{"formula": "SrCaHfTiO6", "sg": "F-43m", "xc": "revTPSS", "effective mass of electrons [m₀]": 0.60}
{"formula": "HfSSe", "case": "2D slab, biaxial strain ε∥ = +0.8%", "xc": "HSE06@PBE", "calculated band gap [eV]": 1.70}
{"formula": "Li2S3 (lithium trisulfide)", "sg": "Cmc21, No. 36", "xc": "PET-MAD-S 1.6 (machine-learned potential)", "remark": "without LO-TO splitting", "ω_max(Γ) [cm^-1]": 481}
{"formula": "cubic gallium(III) nitride", "case": "+1.2% equibiaxial strain in (001)", "xc": "LDA", "atomic volume [Å^3/atom]": 11.3, "expt.": "unstrained GaN (P63mc): volume 11.52 Å³/atom (diffraction)"}
{"formula": "Li4WO4", "sg": "I4/m, No. 87", "xc": "PET-OMAD-S (machine-learned potential)", "remark": "without LO-TO splitting", "ω_max(Γ) [cm^-1]": 824}
{"formula": "MnFe2Pd3Ni6", "sg": "Pm, No. 6", "case": "uniaxially strained by +0.75% along [001]", "xc": "PBEsol", "longest Pd bond length in the first coordination shell [angstrom]": 2.695, "average strain perpendicular to the loading direction [%]": -0.242}
{"formula": "FePt4Ni3", "sg": "P4mm, No. 99", "xc": "LDA", "remark": "doubtful: it includes the strain energy of another functional's geometry", "heat of formation [eV per atom]": -0.07}
{"formula": "GeSiS2Se2", "sg": "P1, No. 1", "case": "P1 ordered phase, 58% dissimilar pairs", "xc": "PBE", "effective mass of electrons [m₀]": 0.53}
{"formula": "Sn3N4 (tin(IV) nitride)", "sg": "I-43d, No. 220", "xc": "rev-vdW-DF2", "bulk modulus [GPa]": 94, "expt.": "Sn3N4 (Fd-3m): bulk modulus 158 GPa (powder, high-pressure X-ray diffraction in argon)"}
{"formula": "Na3BS3 (sodium orthothioborate)", "sg": "C2/c, No. 15", "case": "shear strain of +1.5% between the [001] and [010] directions", "xc": "rSCAN", "calculated min. direct gap [eV]": 3.020}
{"formula": "Pb4SnSe5", "sg": "I4/mmm", "xc": "MS2", "remark": "doubtful: it includes the strain energy of another functional's geometry", "heat of formation [eV per atom]": -0.51}
{"formula": "SnHfSiO6", "sg": "P2", "case": "-1% biaxial strain in the (001) plane", "xc": "MACE-MPA-0 (machine-learned potential)", "strain energy per atom [meV per atom]": 1.132, "half-trace of the in-plane stress tensor (compression negative) [GPa]": -0.889}
{"formula": "YHgV3O8", "sg": "Cmc21, No. 36", "xc": "PBE+U", "largest on-site spin moment [Bohr magnetons]": 1.870}
{"formula": "CuPbP2", "sg": "I-42d, No. 122", "xc": "r2SCAN", "remark": "doubtful: it includes the strain energy of another functional's geometry", "heat of formation [eV per atom]": 0.11}
{"formula": "CdHgPBr", "sg": "Pmm2, No. 25", "case": "P = 2 GPa", "xc": "vdW-DF-cx", "calculated band gap [eV]": 1.09}
{"formula": "In2Ga3AlN6", "sg": "P3m1, No. 156", "xc": "PBEsol", "lattice parameter along the a axis [angstrom]": 3.281, "length of lattice vector c [angstrom]": 16.14, "mass density [g cm⁻³]": 6.066, "average nearest-neighbor distance [angstrom]": 1.959}
{"formula": "As2O3 (arsenic(III) oxide)", "case": "2D slab", "xc": "HSE06", "calculated band gap [eV]": 5.59}
{"formula": "CoNi3Si8", "sg": "R-3m", "case": "+0.5% biaxial strain in the (0001) plane", "xc": "PBE", "average DOS within approximately ±0.4 eV of the Fermi level [states/eV per atom]": 0.235, "strain energy per atom [meV per atom]": 0.542, "half-trace of the in-plane stress tensor (compression negative) [GPa]": 1.452}
{"formula": "MnTe (manganese(II) telluride)", "sg": "P63/mmc, No. 194", "case": "biaxially strained by +1.5% in the (11-20) plane, cell otherwise fixed", "xc": "LDA", "average DOS within approximately ±0.2 eV of the Fermi level [states/eV per atom]": 0.452, "⟨vF⟩ [10⁵ m/s]": 2.893, "largest on-site spin moment [Bohr magnetons]": 3.592, "expt.": "unstrained MnTe (NiAs type, P63/mmc): ordered moment 5 μB (for Mn)"}
{"formula": "ZrWSe5", "sg": "I4mm, No. 107", "xc": "GFN1-xTB (tight binding)", "atomic volume [Å^3/atom]": 39.6}
{"formula": "SnGeSi10", "sg": "Cm, No. 8", "case": "biaxially strained by -3% in the (100) plane, cell otherwise fixed", "xc": "HSE06@PBE", "calculated min. direct gap [eV]": 1.294}
{"formula": "Sc2InAl2N5", "sg": "R-3m, No. 166", "case": "-1.2% equibiaxial strain in (11-20)", "xc": "PBE", "length of lattice vector c [angstrom]": 37.64, "mass density [g cm⁻³]": 5.243, "average nearest-neighbor distance [angstrom]": 2.137, "minimum first-shell distance around Sc [angstrom]": 2.206, "longest Sc bond length in the first coordination shell [angstrom]": 2.219, "perpendicular strain ε⊥ along the (11-20) normal [%]": 0.648}
{"formula": "HfNbO4", "sg": "P21/c, No. 14", "xc": "LDA", "calculated band gap [eV]": 0.00}
{"formula": "Li2AsCl", "sg": "P-6m2, No. 187", "case": "P = 6 GPa", "xc": "LDA", "remark": "doubtful", "average DOS within approximately ±0.2 eV of the Fermi level [states/eV per atom]": 0.104}